DFT results

Calculations on tetragonal InSn in P4/nmm (2/2 SL) with PBEsol yield a mean density of states in a window of roughly ±0.4 eV centred on E_F of 0.465 states/eV per atom.
With PBE+D3, we obtain for an ultrathin sheet of IPZn₂ (two monolayers stacked with a 180° twist, iodine above phosphorus) (remark: doubtful) an ionization potential (IP) of 4.40 eV.
With HSE03, we obtain for a sheet of CuI (two layers, parallel, I over I) an ionization potential (IP) of 5.41 eV.
With SevenNet-l3i5 (machine-learned potential), we obtain for Ru2Co2Zn2SiGe in P-4m2 (1 + 1 superlattice) a G_Hill of 23.88 GPa and an aggregate Young's modulus Y (VRH) of 68.81 GPa.
Calculations on trigonal As₂Au₂EuSr in P3̄m1 with PET-OMat-S (machine-learned potential) yield an elastic modulus C44 of 25.18 GPa, an ω_max(Γ) of the simulation cell of 157.6 cm⁻¹, a Poisson's ratio ν_H in the Hill approximation of 0.284, a v_L (polycrystal) of 3.311 km/s, a v_t (polycrystal) of 1.818 km/s and an elastic Debye temperature θ_D of 206.9 K.
With PBE, we obtain for AlGaN2 in P3m1 (1 + 1 superlattice) a ρ of 4.623 g/cm³, an average distance from each atom to its closest neighbor of 1.922 angstrom, a lattice parameter a of 3.172 angstrom, a lattice parameter c of 5.143 angstrom, a mean nearest-neighbour (NN) distance of gallium for a coordination number of 4 of 1.959 angstrom and a mean nearest-neighbour (NN) distance of aluminum for a coordination number of 4 of 1.917 angstrom.
With revTPSS, we obtain for orthorhombic GeSiTiV in Pmmm (2/2 SL) (remark: doubtful: it includes the strain energy of another functional's geometry) a ΔE_f of -0.48 eV atom⁻¹.
With HSE06@PBE, we obtain for BaSrZr2O6 in P4/mmm a computed VBM–CBM gap of 5.14 eV.
With GW (G0W0@PBEsol), we obtain for zinc blende AlP in F4̄3m a computed VBM–CBM gap of 2.27 eV. In experiments on it, the band gap is 2.5 eV (sphalerite, 298 K).
Calculations on SnGeSi2O8 in Pm (2 + 2 superlattice) with PBEsol yield a computed VBM–CBM gap of 2.26 eV.
With PET-OMAD-S (machine-learned potential), we obtain for rutile GeO₂ a volume of 9.4 A^3/atom. As measured, it has a volume of 9.20 Å³/atom (diffraction).
With PBEsol, we obtain for trigonal GaIn₂P₂Sb in P3m1 a ΔE_f of -0.11 eV atom⁻¹.